DFT results

cubic TiIrCoCu (space group F-43m, cubic) by PBEsol -> mean atomic volume 12.7 Å³/atom
hexagonal MgSnSe2 (space group P-6m2, hexagonal) by LDA -> mean atomic volume 27.8 Å³/atom
orthorhombic HfZrNi8As4 (space group Cmmm, orthorhombic), -1% (100) biaxial strain by MACE-MPA-0 (machine-learned potential) -> mean atomic volume 13.4 Å³/atom
rhombohedral In2Al5As4Sb3 (space group R3m, rhombohedral) by PET-OMat-S (machine-learned potential) -> mean atomic volume 27.9 Å³/atom
IrCuS4 (space group Cmmm) by r2SCAN -> mean atomic volume 17.9 Å³/atom
monoclinic Hf2IrAl5 (space group C2/m, monoclinic) by HSE06 -> mean atomic volume 17.0 Å³/atom
tetragonal Mn2RuGa3 (space group P4/mmm, tetragonal) by PBEsol (remark: doubtful: it relaxed to a cell whose proportions differ from the given one's by over 8%) -> mean atomic volume 12.8 Å³/atom
CS2 (space group P42/mnm) by optB88-vdW -> mean atomic volume 26.2 Å³/atom
CsNpCuS3 (space group Cmcm), +1% uniaxial strain along [010] by CHGNet 0.3.0 (machine-learned potential) -> mean atomic volume 26.3 Å³/atom [measured: unstrained CsNpCuS3 (Cmcm): volume = 25.55 Å³/atom (100 K, diffraction)]
Y5Cu4Ga (space group P4/mmm), at 2 GPa by r2SCAN -> mean atomic volume 20.6 Å³/atom
cubic Pb2FeH6 (space group Fm-3m, cubic) by PET-OMat-S (machine-learned potential) -> mean atomic volume 11.4 Å³/atom
orthorhombic Ca2BiInS5 (space group Cmc2_1, orthorhombic), under 2 GPa pressure by PBEsol -> mean atomic volume 21.9 Å³/atom
tetragonal VCo4Ga3 (space group I4/mmm, tetragonal) by PBEsol -> mean atomic volume 11.5 Å³/atom
rhombohedral Lu2O3 (space group R-3c, rhombohedral) by PBEsol -> mean atomic volume 13.5 Å³/atom [measured: Lu2O3 (I213): volume = 13.94 Å³/atom (diffraction)]
monoclinic CoCu6Al7 (space group P2/m, monoclinic) by HSE06 -> mean atomic volume 12.9 Å³/atom
Y2ScAlN4 (space group C2/m) by PET-OMat-S+D3(BJ) (machine-learned potential) -> mean atomic volume 12.1 Å³/atom